[r²SCAN] Sr2SiO4 (P21/m, No. 11): lowest optical phonon at the zone centre (negative if imaginary) = 16.07 cm⁻¹, mean electronic relative permittivity = 2.934, long-wavelength refractive index (mean over directions) = 1.713; vs observed: Sr2SiO4 (P21/c): refractive index 1.752 (at 656 nm, greatest principal value, dispersion immersion method)
[r²SCAN] reidite (ZrSiO4), pressurized to 5 GPa: lowest optical phonon at the zone centre (negative if imaginary) = 206.2 cm⁻¹, mean electronic relative permittivity = 4.213, long-wavelength refractive index (mean over directions) = 2.053, birefringence (extraordinary less ordinary index) = -0.007; vs observed: ZrSiO4 (phase not stated) at ambient pressure: electronic permittivity 3.8 (refractive index squared); ZrSiO4 (zircon) at ambient pressure: refractive index 1.923 (at 589 nm, 293 K, birefringent crystal); ZrSiO4 (zircon, I41/amd) at ambient pressure: size of the birefringence 0.059 (at 589 nm)
[r²SCAN] AlB3P2As2 (P3m1, No. 156): lowest optical phonon at the zone centre (negative if imaginary) = 75.17 cm⁻¹
[r²SCAN] PdCs2ClBr3 (Amm2, No. 38): lowest optical phonon at the zone centre (negative if imaginary) = 50.92 cm⁻¹, mean electronic relative permittivity = 2.711, long-wavelength refractive index (mean over directions) = 1.647
[PBEsol] AlVSc2N (P4/mmm, No. 123): lowest optical phonon at the zone centre (negative if imaginary) = 165.0 cm⁻¹
[r²SCAN] CoW2Ta3 (P4/mmm, No. 123), lattice fixed to that of Ta3W2Mo: lowest optical phonon at the zone centre (negative if imaginary) = 64.17 cm⁻¹
[r2SCAN+D3(BJ)] BiPO4 (Cmcm): lowest optical phonon at the zone centre (negative if imaginary) = -38.60 cm⁻¹, mean electronic relative permittivity = 3.959, long-wavelength refractive index (mean over directions) = 1.990
[bond-order (force field)] ZnTe (P6422), -2.4% biaxial strain in the (11-20) plane (remark: doubtful: it relaxed to a cell whose proportions differ from the given one's by over 8%): lowest optical phonon at the zone centre (negative if imaginary) = 22.93 cm⁻¹
[PBEsol] MoTiAl2 (P4/mmm) (remark: doubtful: differences from other cells or methods may come from unequal k-meshes, smearings or other settings): lowest optical phonon at the zone centre (negative if imaginary) = 216.6 cm⁻¹
[PET-OMat-S (machine-learned potential)] Ni3Nb (Pmmn, No. 59), +1.6% (010) biaxial strain, out-of-plane dimension fixed: lowest optical phonon at the zone centre (negative if imaginary) = 121.8 cm⁻¹
[PET-OMat-S+D3(BJ) (machine-learned potential)] Zn2SiO4 phase III, +4.5% shear deformation between [001] and [010]: lowest optical phonon at the zone centre (negative if imaginary) = 68.27 cm⁻¹
[PBEsol] WNi3 (I4/mmm): lowest optical phonon at the zone centre (negative if imaginary) = 183.6 cm⁻¹, resistivity from phonons at 300 K (in the basal plane) = 16.08 μΩ cm, resistivity from phonons at 300 K (along c) = 53.21 μΩ cm, electron-phonon coupling constant λ = 0.371, electrons' mean free path at 300 K = 5.548 nm